{"compound": "VAl3C2P2", "space_group": "P-3m1", "system": "at the lattice parameters of Ti3VC2P2", "method": "r2SCAN", "mean distance to the nearest neighbour [Å]": 2.199, "mean distance from the Al site to its 3 nearest neighbours [Å]": 2.097}
{"compound": "chalcopyrite silver aluminum selenide", "system": "+1.6% strain applied along the [110] axis", "method": "PBEsol", "volume [Å³ per atom]": 24.2, "observed": "unstrained AgAlSe2 (I-42d): volume = 23.83 Å³/atom (diffraction)"}
{"compound": "ordered Sr0.5Ca1.5IrAgN", "space_group": "Cmmm", "method": "r2SCAN", "density [g/cm³]": 6.941, "mean distance to the nearest neighbour [Å]": 2.396}
{"compound": "MnAl (manganese aluminum)", "space_group": "Pm-3m", "method": "TM", "density of states within about 0.2 eV of the Fermi level [states/eV per atom]": 0.976, "mean Fermi velocity [10⁵ m/s]": 2.777, "spin polarisation near the Fermi level [%]": -82.80, "largest spin moment on one atom [μB]": 1.900, "observed": "MnAl (τ, P4/mmm): ordered moment = 1.94 μB (for Mn)"}
{"compound": "C16H8N2", "space_group": "P-1", "system": "at 2 GPa", "method": "HSE06+D3(BJ)", "volume [Å³ per atom]": 9.1, "observed": "C16H8N2 (P-1) at ambient pressure: volume = 10.38 Å³/atom (103 K, diffraction)"}
{"compound": "C14H8N2Se3", "space_group": "Pca21", "method": "DSH", "calculated smallest direct gap [eV]": 2.725}
{"compound": "Mn2HfP2", "space_group": "I4/mmm", "method": "HSEsol", "lowest optical phonon at the zone centre (negative if imaginary) [cm⁻¹]": 124.8}
{"compound": "Cu2PtMn", "space_group": "P4/mmm", "method": "r2SCAN", "net magnetic moment [μB per atom]": 1.17}
{"compound": "Au5Ag4Bi", "space_group": "P3m1", "method": "BEEF-vdW", "density of states within about 0.2 eV of the Fermi level [states/eV per atom]": 0.318}
{"compound": "Ta4FeCu3", "space_group": "P4/mmm", "method": "HSE06", "volume [Å³ per atom]": 14.8}
{"compound": "Al6Co5Pt", "space_group": "Cmmm", "system": "at the lattice parameters of PtRu5Al6", "method": "r2SCAN", "density of states within about 0.4 eV of the Fermi level [states/eV per atom]": 0.496, "spin polarisation near the Fermi level [%]": -4.09, "largest spin moment on one atom [μB]": 0.982}
{"compound": "H4MnBi3NS6", "space_group": "R3", "method": "HISS", "net magnetic moment [μB per atom]": 0.33}
{"compound": "ZnSiO3 (zinc metasilicate)", "space_group": "Ibam", "system": "+1% strain applied along the [001] axis", "method": "PBEsol", "volume [Å³ per atom]": 14.0, "observed": "unstrained ZnSiO3 (C2/c): volume = 11.05 Å³/atom (diffraction)"}
{"compound": "Ir3Ti5", "space_group": "Im-3m", "method": "PET-OMat-S (machine-learned potential)", "shear modulus (Hill average) [GPa]": 71.97, "Young's modulus (Hill average) [GPa]": 191.6, "elastic constant C11 [GPa]": 265.7, "elastic constant C12 [GPa]": 150.1, "elastic constant C44 [GPa]": 83.32, "Poisson's ratio (Hill average)": 0.331}
{"compound": "HfSnS3Te", "space_group": "P3m1", "method": "LDA", "calculated band gap [eV]": 0.00}
{"compound": "Al2Fe9Ge", "space_group": "P-3m1", "method": "HSE06", "net magnetic moment [μB per atom]": 2.07}
{"compound": "Ta2Si (ditantalum silicide)", "space_group": "I4/mcm", "system": "+0.8% strain applied along the [110] axis", "method": "MACE-MPA-0 (machine-learned potential)", "volume [Å³ per atom]": 16.2}
{"compound": "ordered Zr1.5Ti0.5CSn", "space_group": "P3m1", "method": "HSE06", "formation energy [eV per atom]": -0.89}
{"compound": "Cu2NiTaTi", "space_group": "P4/nmm", "system": "(110) in-plane biaxial strain of -1.2%", "method": "mTASK", "density of states within about 0.2 eV of the Fermi level [states/eV per atom]": 0.431}
{"compound": "CCl2F2", "space_group": "Fdd2", "system": "at 4 GPa", "method": "HSE06+D3", "volume [Å³ per atom]": 16.0}
{"compound": "IBr3", "space_group": "P-1", "system": "2 GPa", "method": "HSE06+D3", "calculated smallest direct gap [eV]": 1.957, "hole mass (harmonic mean over directions) [m_e]": 1.585}
{"compound": "GaAl3SbAs3", "space_group": "P3m1", "method": "MS1", "remark": "doubtful: the gap is so narrow that the bands may be inverted", "hole mass (harmonic mean over directions) [m_e]": 0.228}
{"compound": "Na2CuCl3", "space_group": "I4/mmm", "method": "PBEsol", "volume [Å³ per atom]": 19.6}
{"compound": "Cd3SnS3Se", "space_group": "P4/mmm", "method": "HSE06", "remark": "doubtful: it includes the strain energy of another functional's geometry", "formation energy [eV per atom]": -0.51}